{"compound": "orthorhombic InNa₃P₂", "space_group": "#72", "system": "under biaxial strain of -3% in the (001) plane", "method": "r2SCAN+D3(BJ)-ATM", "cell volume per atom [Å3/atom]": 23, "experiment": "unstrained InNa3P2 (P21/c): volume 22.15 Å³/atom (diffraction)"}
{"compound": "trigonal IrBaSiO₆", "space_group": "#149", "system": "-1% [112̄0] uniaxial strain", "method": "HSE03", "cell volume per atom [Å3/atom]": 14}
{"compound": "tetragonal Ti₃Si₂", "space_group": "#127", "method": "DFT (LDA)", "cell volume per atom [Å3/atom]": 14}
{"compound": "tetragonal GaAgSrGe₂", "space_group": "#119", "method": "DFT-r2SCAN", "cell volume per atom [Å3/atom]": 22}
{"compound": "Mg4Al", "space_group": "Immm", "method": "DFT-r2SCAN", "cell volume per atom [Å3/atom]": 21}
{"compound": "TiMo2Cr", "space_group": "P4/mmm", "method": "MS0", "cell volume per atom [Å3/atom]": 15}
{"compound": "SrAgZn2Si2", "space_group": "P-3m1", "method": "PET-OMat-S (machine-learned potential)", "cell volume per atom [Å3/atom]": 20}
{"compound": "tetragonal ordered Sn₀.₅Ge₀.₅O₂", "space_group": "#119", "method": "DFT-PBEsol", "cell volume per atom [Å3/atom]": 12}
{"compound": "orthorhombic Ca₃SiO", "space_group": "#74", "method": "vdW-DF3-opt1", "cell volume per atom [Å3/atom]": 20, "experiment": "Ca3SiO (Pnma): volume 20.98 Å³/atom (diffraction)"}
{"compound": "Ba3SrO4", "space_group": "Cmmm", "method": "DFT (LDA)", "cell volume per atom [Å3/atom]": 19}
{"compound": "rhombohedral BiOsBa₂O₆", "space_group": "#148", "system": "+0.75% [11̄00] uniaxial strain", "method": "DFT-HSE06", "remark": "not the ground state", "cell volume per atom [Å3/atom]": 15}
{"compound": "tetragonal WSe₂O", "space_group": "#123", "method": "DFT-HSE06", "cell volume per atom [Å3/atom]": 23}
{"compound": "orthorhombic AlGa₂NSb₂", "space_group": "#44", "method": "DFT-r2SCAN", "cell volume per atom [Å3/atom]": 21}
{"compound": "Rb2NaInI4", "space_group": "P2/m", "method": "r2SCAN+SOC", "cell volume per atom [Å3/atom]": 44}
{"compound": "tetragonal Pd₂TiZrSi₂", "space_group": "#115", "method": "DFT-HSE06", "cell volume per atom [Å3/atom]": 18}
{"compound": "trigonal In₃Sc₂GaN₆", "space_group": "#156", "method": "r2SCAN+rVV10", "cell volume per atom [Å3/atom]": 12}